Simulation summary

We ran r²SCAN+SOC on the (0001) surface of Ag2Cu3 in R-3m (10.7-Å-thick slab) and found that its calculated band gap is 0.0 eV.
When the (1 1 0) surface of MgSc3Ru2 in P4/mmm (6.8-Å-thick slab) is calculated with HSE06, the calculated band gap is 0.0 eV.
We ran HSEsol on Fe2Hf3Si4 in C2/m and found that its calculated band gap is 0.0 eV.
We ran HISS on a (001) film of Ta3Mo (~11 Å thick ({332} of the parent cubic lattice), outermost Ta replaced by Hf) and found that its calculated band gap is 0.0 eV.
We ran HISS+SOC on the (1 0 0) surface of BeTl2SiTe4 in I-42m (4.2-Å-thick slab) and found that its calculated band gap is 0.7 eV.
We ran r2SCAN on LaScTi2O6 in R3 and found that its calculated band gap is 0.0 eV.
When Ti3VC3N in Cm is calculated with GAM, the calculated band gap is 0.0 eV.
We ran HSE06+D3(BJ) on a sheet of Bi3S4 in R-3m (1L nanosheet) and found that its calculated band gap is 0.0 eV.
When InGa4NAs4 in R3m is calculated with LDA, the calculated band gap is 0.0 eV.
When the (311) surface of CaF2 in Fm-3m (9.8 Å film) is calculated with LDA, the calculated band gap is 5.9 eV. Measurements on bulk CaF2 (Fm-3m) find a band gap of 12.0 eV (298 K).
We ran WC on a (100) film of BaInP (roughly 8 angstroms thick, using the ordered phase's crystallographic axes, outermost barium atoms replaced by calcium) and found that its calculated band gap is 0.0 eV.
We ran r2SCAN on the (100) surface of Cd4HgTe5 in I-4m2 (9.2 Å film) and found that its calculated band gap is 1.5 eV. In experiments on bulk Cd4HgTe5 (alloy, F-43m), the band gap is 1.05 eV (300 K, optical transmission).
When the (1 1 0) surface of CuInSn2 in P4/mmm (9.1-Å-thick slab) is calculated with HSEsol, the calculated band gap is 0.0 eV.
We ran mTASK on the (11-20) surface of MgIn6Sn2 in P-3m1 (10.3-Å-thick slab) and found that its calculated band gap is 0.0 eV.
We ran HSE06 on Ca4SbTe2Br in Cccm and found that its calculated band gap is 1.3 eV.
We ran HSE06 on In6PSb5 in C2 and found that its calculated band gap is 0.3 eV.
When Cd2Zn3S2Se3 in R3m is calculated with HSE06, the calculated band gap is 1.7 eV.
When BaTa2S6 in C2/m is calculated with LDA, the calculated band gap is 1.1 eV.
When the (10-11) surface of Pd2NiGe4 in R-3m (9.9 Å film) is calculated with HISS, the calculated band gap is 0.0 eV.
When SrCo2Ga2 in I4/mmm is calculated with HSE06, the calculated band gap is 0.0 eV.
We ran PBEsol on the (1 1 0) surface of rock-salt BaPo (12.5-Å-thick slab) and found that its calculated band gap is 1.0 eV.
We ran LDA on Au3Sn2Bi in P21/m and found that its calculated band gap is 0.0 eV.
We ran HSE06 on a (100) film of Y2Zn2Al (roughly 10 angstroms thick, using the ordered phase's crystallographic axes, outermost yttrium atoms replaced by lanthanum) and found that its calculated band gap is 0.0 eV.
When Ca3V2O8 in R-3m is calculated with MN12-SX, the calculated band gap is 5.4 eV. Measurements on Ca3V2O8 (R3c) find an optical gap of 3.5 eV (fundamental absorption boundary, optical absorption).